Relaxed structures from a DFT study of interstitial Mo in SrTiO3 (Pm-3m)

They can include metastable forms and reference structures, such as a clean host or a free molecule. Learned potentials proposed many of the starting structures, and made any amorphous part.

A periodic cell (MoO36Sr12Ti12, charge +3, net moment 1 μB), relaxed in DD-RSH-CAM with forces of up to 0.16 eV/Å left:
61
Lattice="3.9067 7.8133 3.9067 3.9067 3.9067 -7.8133 -3.9067 7.8133 -3.9067" pbc="T T T"
O 0.046 9.785 -9.761
Sr 0.892 7.945 -7.911
O 2.111 5.824 -7.781
O 2.094 9.883 -7.8
Sr 0.035 11.601 -7.824
O 2.073 13.704 -7.809
Sr 3.919 15.599 -7.718
Ti 1.889 13.592 -5.985
Ti 2.164 5.865 -5.872
O 2.147 7.804 -5.857
O 5.724 7.795 -5.851
Ti 5.82 9.734 -5.891
O 1.912 11.726 -5.859
O 0.054 9.668 -5.829
Ti -2.038 9.837 -5.815
Ti 1.995 9.817 -5.815
O 3.931 9.861 -5.799
O 3.917 5.712 -5.718
O 3.895 13.685 -5.685
O 1.929 15.513 -5.568
O 1.713 5.884 -4.005
Sr 0.019 7.851 -4.003
Sr -0.07 11.694 -3.972
O 1.529 13.545 -3.972
O -1.82 5.863 -3.913
Sr 3.911 7.862 -3.921
O 2.016 9.794 -3.89
O -2.016 9.853 -3.904
Sr 7.761 11.705 -3.898
Sr 3.933 11.778 -3.915
O 5.81 9.653 -3.782
O 2.042 17.255 -3.804
Mo 2.348 15.227 -3.554
O 3.596 14.1 -2.479
O 3.842 5.863 -2.21
O 1.986 3.881 -2.053
Ti 1.926 5.889 -2.122
Ti -1.868 5.967 -2.059
O -1.858 7.844 -2.008
O 1.88 7.795 -2.007
Ti -1.86 9.803 -1.985
Ti 1.967 9.81 -2.001
Ti 5.846 9.778 -1.971
O -0.004 9.867 -2.037
O 0.027 5.824 -1.931
O 2.067 11.693 -1.904
O 5.759 11.674 -1.872
Ti 1.769 13.584 -1.888
O 3.897 9.675 -1.838
O -0.089 13.537 -1.779
O 1.679 15.669 -1.789
Sr 0.153 3.99 -0.052
Sr 3.473 7.82 -0.106
O 1.983 5.826 0.013
Sr -0.009 7.776 -0.04
O 1.831 9.694 0.014
Sr 3.866 11.682 0.033
O 2.028 11.71 1.849
Ti 1.947 9.731 1.908
O 3.898 9.843 1.871
O 2.006 7.795 1.996

A periodic cell (MoO36Sr12Ti12, charge +5, net moment 1 μB), relaxed in HSE06 with forces of up to 0.11 eV/Å left:
61
Lattice="3.9067 7.8133 3.9067 3.9067 3.9067 -7.8133 -3.9067 7.8133 -3.9067" pbc="T T T"
Ti 1.967 9.689 -9.68
O -0.003 9.756 -9.656
Ti 2.15 13.793 -9.564
O 2.12 9.821 -7.893
Sr 0.009 11.736 -7.948
Sr 3.862 7.666 -7.821
O 1.728 13.683 -7.816
Sr 3.897 15.769 -7.763
O 4.356 5.366 -6.48
O 0.106 9.808 -6.15
O 3.871 13.794 -6.07
Ti 5.719 9.695 -5.988
Ti -1.786 9.868 -6.023
O 5.68 11.726 -5.95
Ti 1.763 5.805 -5.852
O 2.054 7.787 -5.893
Ti 5.607 13.66 -5.902
O 1.894 3.902 -5.792
O 3.891 9.739 -5.846
Ti 1.962 9.751 -5.847
O 2.023 11.755 -5.836
Ti 1.827 13.63 -5.828
O 1.909 15.611 -5.793
O -1.618 7.819 -5.662
O 0.015 13.64 -5.697
O 0.021 5.839 -5.634
Sr 6.866 11.573 -3.967
O 2.216 5.875 -3.944
O -2.266 6.279 -3.884
Sr 0.479 7.753 -3.883
Sr 3.896 7.866 -3.851
Mo -2.32 8.213 -3.869
O 5.773 9.578 -3.902
O -1.236 9.699 -3.893
O 1.885 9.809 -3.903
Sr 3.699 11.645 -3.872
Sr 0.055 11.755 -3.897
O 5.651 13.67 -3.929
Sr 3.896 15.611 -3.903
O 2.064 13.703 -3.841
O 0.073 5.791 -2.178
O -1.574 7.841 -2.093
O -1.865 3.921 -2.015
O 1.965 3.87 -1.961
Ti 1.912 5.809 -1.973
O 3.884 9.796 -2.004
Ti 1.85 13.641 -1.992
O -0.031 13.734 -2.036
O 1.977 7.833 -1.895
Ti 5.795 9.633 -1.942
Ti 2.001 9.728 -1.825
O 1.963 11.818 -1.814
O 0.093 9.889 -1.601
O 0.453 1.536 -1.312
O 1.836 5.805 -0.033
Sr 0.003 7.757 -0.001
Sr 3.838 7.777 0.038
O 5.673 9.698 0.035
Sr 3.923 11.691 -0.035
O 2.234 9.762 0.088
O 1.889 3.862 1.865

A periodic cell (MoO36Sr12Ti12, charge +5, net moment 1 μB), relaxed in DD-RSH-CAM with forces of up to 0.11 eV/Å left:
61
Lattice="3.9067 7.8133 3.9067 3.9067 3.9067 -7.8133 -3.9067 7.8133 -3.9067" pbc="T T T"
Ti 1.983 9.688 -9.684
O -0.012 9.759 -9.671
Sr 0.008 11.741 -7.956
O 2.104 9.821 -7.897
Sr 3.862 7.663 -7.816
O 1.743 13.679 -7.818
Sr 3.89 15.775 -7.763
O 4.385 5.375 -6.486
O 0.111 9.814 -6.141
O 3.855 13.792 -6.056
Ti 5.726 9.69 -5.978
Ti -1.767 9.868 -6.022
Ti 1.743 5.815 -5.851
O 2.039 7.782 -5.894
O 3.893 9.728 -5.865
Ti 1.97 9.759 -5.857
O 5.677 11.731 -5.943
Ti 5.587 13.661 -5.903
O 1.888 3.912 -5.801
O 2.021 11.754 -5.833
Ti 1.83 13.637 -5.833
O 1.899 15.614 -5.803
O 0.006 5.837 -5.652
O -1.621 7.822 -5.662
O 0.01 13.637 -5.719
Sr 6.868 11.587 -3.964
O 2.186 5.872 -3.947
O -2.246 6.283 -3.885
Sr 0.486 7.756 -3.872
Mo -2.314 8.213 -3.871
O 5.763 9.595 -3.907
O -1.229 9.686 -3.892
O 1.902 9.802 -3.906
Sr 3.695 11.638 -3.87
Sr 0.061 11.751 -3.9
O 5.654 13.673 -3.934
Sr 3.897 15.619 -3.907
Sr 3.896 7.868 -3.844
O 2.041 13.704 -3.846
O 0.068 5.783 -2.151
O -1.578 7.841 -2.098
O -1.884 3.921 -2.015
O 1.972 3.869 -1.963
Ti 1.925 5.801 -1.96
O 3.884 9.795 -1.985
Ti 1.852 13.643 -1.995
O -0.03 13.739 -2.026
O 1.979 7.833 -1.895
Ti 5.797 9.64 -1.935
Ti 2.001 9.73 -1.822
Ti -1.744 9.885 -1.753
O 1.958 11.821 -1.821
O 0.1 9.882 -1.61
O 0.485 1.542 -1.296
O 1.855 5.807 -0.03
Sr 0.008 7.743 -0.006
Sr 3.832 7.776 0.033
O 5.694 9.702 0.033
Sr 3.922 11.691 -0.035
O 2.214 9.763 0.091
O 1.908 3.864 1.875

A periodic cell (MoO36Sr12Ti12, charge +5, atomic moments summing to 0.9 μB), relaxed in r2SCAN:
61
Lattice="3.9067 7.8133 3.9067 3.9067 3.9067 -7.8133 -3.9067 7.8133 -3.9067" pbc="T T T"
Ti 1.992 9.692 -9.693
O -0.002 9.758 -9.653
Ti 2.131 13.794 -9.568
O 2.128 9.817 -7.875
Sr 0.02 11.73 -7.931
Sr 3.873 7.689 -7.827
O 1.71 13.687 -7.805
Sr 3.908 15.756 -7.756
O 4.303 5.375 -6.463
O 0.091 9.793 -6.143
O 3.872 13.775 -6.073
Ti -1.8 9.872 -6.017
O 5.689 11.713 -5.956
Ti 1.798 5.811 -5.856
O 2.07 7.776 -5.891
Ti 1.974 9.764 -5.859
Ti 5.647 13.655 -5.9
O 3.886 9.75 -5.812
O 2.012 11.744 -5.837
Ti 1.853 13.648 -5.83
O 1.922 15.594 -5.785
O -1.637 7.82 -5.665
O 0.002 13.644 -5.683
O 0.015 5.841 -5.629
Sr 6.869 11.556 -3.962
O 2.229 5.871 -3.947
O -2.279 6.26 -3.882
Sr 0.466 7.757 -3.896
Sr 3.896 7.87 -3.855
Mo -2.341 8.213 -3.867
O 5.785 9.55 -3.909
O -1.267 9.722 -3.893
O 1.87 9.816 -3.881
Sr 3.711 11.655 -3.882
Sr 0.058 11.764 -3.9
O 5.643 13.661 -3.923
Sr 3.908 15.611 -3.909
O 2.076 13.696 -3.843
O 0.05 5.8 -2.199
O -1.595 7.844 -2.086
O -1.86 3.907 -2.008
O 1.949 3.877 -1.962
Ti 1.937 5.833 -1.973
O 3.889 9.787 -2.023
Ti 1.875 13.641 -1.986
O -0.039 13.726 -2.042
O 1.97 7.824 -1.898
Ti 5.808 9.648 -1.936
Ti 1.998 9.749 -1.851
O 5.797 11.695 -1.875
O 1.967 11.8 -1.809
O 0.08 9.883 -1.597
O 0.397 1.54 -1.335
O 1.811 5.803 -0.039
Sr 0.012 7.768 0
Sr 3.849 7.781 0.037
O 5.659 9.688 0.028
Sr 3.932 11.695 -0.032
O 2.245 9.76 0.085
Ti 1.835 5.791 1.836
O 1.868 3.861 1.851
